tetragonal CoNa5O2Te (P4/mmm); DFT (r2SCAN); magnetic moment per atom: 0.00 Bohr magnetons per atom
tetragonal Mn2Ba2OSe2F2 (I4/mmm); DFT (r2SCAN); slope of E_g versus pressure: -65.3 meV/GPa; calculated band gap volume deformation potential: 4.06 eV; calculated a_V (lowest direct gap): 2.71 eV; volume scaling exponent of the magnetic moment: 0.12; bulk modulus (K): 62.2 GPa
tetragonal Zn4MgBa2Si3 (P-4m2); DFT (r2SCAN); average volume per atom: 21.4 Å³/atom
cubic Sc2ZnS4 (Fd-3m); hybrid DFT (HSE06); calculated direct band gap: 1.57 eV; calculated SOC-corrected band gap: 1.54 eV [experiment: band gap = 2.07 eV (powder, diffuse reflectance), optical gap = 2.1 eV (spinel, optical absorption)]
cubic PuNiBa2O6 (Fm-3m); r²SCAN+U; calculated E_gap: 0.89 eV
RbMgCd3Sb3 (Pmm2); r²SCAN+rVV10; 4p-projected electron count per Rb site in the occupied bands: 6.0; DOS-weighted average of E − E_VBM over occupied Rb 4p states: -12.05 eV; 4d-projected electron count per Cd site in the occupied bands: 10; DOS-weighted average of E − E_VBM over occupied Cd 4d states: -9.16 eV; 5s-projected electron count per Sb site in the occupied bands: 1.8; DOS-weighted average of E − E_VBM over occupied Sb 5s states: -9.11 eV
tetragonal Ni2CaSiP (P4/nmm); DFT (r2SCAN); 3d-projected electron count per Ni site in the occupied bands: 8.9; DOS-weighted average of E − E_F over occupied Ni 3d states: -2.33 eV; 3p-projected electron count per Si site in the occupied bands: 3.2; DOS-weighted average of E − E_F over occupied Si 3p states: -3.86 eV; 3p-projected electron count per P site in the occupied bands: 4.2; DOS-weighted average of E − E_F over occupied P 3p states: -4.26 eV
trigonal OsNaKF6 (P312); DFT (r2SCAN); magnitude of the Os spin magnetic moment with spin-orbit coupling: 0.94 μB; total spin magnetization with SOC: 1.88 μB per formula unit
monoclinic CrGaNa2O4 (P2/m); r²SCAN+U shifted to the HSE06 gap; n(589 nm, E ⊥ ab): 1.82; RI at 589 nm (along b): 1.94; refractive index n_a at 589 nm: 1.94
orthorhombic MnY2O2Se2 (Cmc2_1); DFT (r2SCAN); splitting between the top valence band and the next same-spin band: 0.32 eV
Sc4Rh2AgIn (R-3m); DFT (r2SCAN) (remark: metallic, and in good metals electrons carry most of the heat); Pugh ratio (K/G): 3.57; speed of longitudinal sound waves: 4.77 km s⁻¹; S-wave velocity V_S: 2.15 km s⁻¹; Debye-averaged speed of sound: 2.43 km s⁻¹; θ_Debye: 272 K; lower limit of lattice thermal conductivity: 0.72 W/(m·K)
MgPH (C2); DFT (r2SCAN); electron effective mass for density of states calculations: 1.2 m_0; conduction-band effective DOS at 300 K: 3.2e+19 cm^-3; ΔE to next CB: 0.57 eV; effective mass of holes: 0.84 m_0; density of states effective mass of holes: 2.5 m_0; effective density of states at the valence band edge at 300 K: 9.7e+19 cm^-3
Sr5Br8Cl2 (P4/n); r²SCAN+rVV10; average volume of strontium atoms by Bader partitioning: 19.0 Å3; average volume of bromine atoms by Bader partitioning: 37.2 Å3; average volume of chlorine atoms by Bader partitioning: 29.2 Å3
tetragonal Sr2Fr3F7 (I4/mmm); DFT (r2SCAN); V_zz(Sr): -0.157 ×10²¹ V/m²; strontium electric field gradient (EFG) asymmetry parameter: 0.00; Sr NQCC (absolute value): 1.16 MHz; highest NQR transition frequency for Sr: 0.193 MHz
monoclinic RhLa4Te3 (P2/c); r²SCAN+rVV10; DOS at the Fermi level (SOC included): 0.58 per eV per atom
Tl2HgSnTe4 (I-42m); r²SCAN+rVV10; electron effective mass for density of states calculations: 0.40 m_0; conduction-band effective DOS at 300 K: 6.3e+18 cm^-3; ΔE to next CB: 1.76 eV; effective mass of holes: 0.42 m_0; density of states effective mass of holes: 0.48 m_0; effective density of states at the valence band edge at 300 K: 8.3e+18 cm^-3
cubic Pt6Fe2B (Fm-3m); DFT (r2SCAN); Fe-3d N(E_F) per eV per Fe atom: 0.79; Pt-5d N(E_F) per eV per Pt atom: 0.13; B-2p N(E_F) per eV per B atom: 0.057
rhombohedral Ce8C3O4N (R-3m); DFT (r2SCAN); Ce–C nearest-neighbor distance: 2.55 Å; Ce–N nearest-neighbor distance: 2.55 Å; Ce–O nearest-neighbor distance: 2.56 Å
orthorhombic MoV3B4 (Pmm2); DFT (r2SCAN); σ_abs/V for a small spherical nanoparticle in water at λ = 400–700 nm: 13 μm²/μm³; σ_abs/V for a small spherical nanoparticle in water at λ = 700–1350 nm: 4.5 μm²/μm³
cubic SnHfRa2O6 (Fm-3m); hybrid DFT (HSE06); calculated E_gap: 5.36 eV
BaPb2BrF5 (P4/nmm); DFT (r2SCAN); 5p-projected electron count per Ba site in the occupied bands: 5.9; DOS-weighted average of E − E_VBM over occupied Ba 5p states: -10.33 eV; 6s-projected electron count per Pb site in the occupied bands: 1.9; DOS-weighted average of E − E_VBM over occupied Pb 6s states: -5.11 eV; 6p-projected electron count per Pb site in the occupied bands: 0.8; DOS-weighted average of E − E_VBM over occupied Pb 6p states: -3.13 eV
orthorhombic Ga4Ni2HfSc (Amm2); DFT (r2SCAN); bare intraband plasma frequency ħω_p: 3.59 eV; lowest principal unscreened plasma frequency: 2.15 eV; energy of the lowest-lying plasmon: 15.25 eV; total solar absorptance of an opaque surface: 46 %; luminous transmittance T_lum for a 10 nm thin film: 24 %; spectral width of the hyperbolic regime: 0.00 eV
triclinic V2OF5 (P1); r²SCAN+U; magnetic moment per atom: 0.38 Bohr magnetons per atom
tetragonal VInMgO4 (P4_1); r²SCAN+U; electron band mass: 28.00 m_0
tetragonal Sr8As5S (I-4); r²SCAN+rVV10; worst-axis resistivity scaling figure of merit ρ_0 × λ: 52.6 ×10⁻¹⁶ Ω m²
monoclinic Sn3CuCa3 (C2/m); DFT (r2SCAN); calculated E_gap: 0.00 eV
tetragonal GaY2LaN (P4/mmm); DFT (r2SCAN); modulus of rigidity: 57.6 GPa; elastic modulus: 141 GPa; Poisson's ratio: 0.22; density: 5.79 g/cm³; bulk modulus (K): 84.8 GPa; A^U: 0.25
tetragonal ZnNi6Mo (P4/mmm); DFT (r2SCAN); Mo–Ni nearest-neighbor distance: 2.50 Å; shortest Ni–Ni distance: 2.50 Å; Ni–Zn nearest-neighbor distance: 2.52 Å
tetragonal Rh5ZrP (P4/mmm); DFT (r2SCAN); V_zz(Zr): -3.11 ×10²¹ V/m²; zirconium electric field gradient (EFG) asymmetry parameter: 0.00; Zr NQCC (absolute value): 13.2 MHz; highest NQR transition frequency for Zr: 3.97 MHz; V_zz(P): 1.76 ×10²¹ V/m²; phosphorus electric field gradient (EFG) asymmetry parameter: 0.00
SrBiAuSe3 (P21/m); r²SCAN+rVV10; plasma frequency ω_p: 1.51 eV; Fermi-surface rms average of v_F: 5.76 ×10⁵ m/s; bulk resistivity × electron mean free path: 125 ×10⁻¹⁶ Ω m²; minimum plasma frequency: 0.13 eV; largest principal plasma frequency: 2.13 eV; ρλ product along the best axis: 63.3 ×10⁻¹⁶ Ω m²
TaPdAl (I4mm); DFT (r2SCAN); V_zz(Ta): 9.99 ×10²¹ V/m²; tantalum electric field gradient (EFG) asymmetry parameter: 0.00; Ta NQCC (absolute value): 766 MHz; highest NQR transition frequency for Ta: 164 MHz; V_zz(Pd): -0.26 ×10²¹ V/m²; palladium electric field gradient (EFG) asymmetry parameter: 0.00
cubic Co4ZrY (F-43m); DFT (r2SCAN); shortest Co–Co distance: 2.48 Å; Y–Co nearest-neighbor distance: 2.92 Å; Zr–Co nearest-neighbor distance: 2.92 Å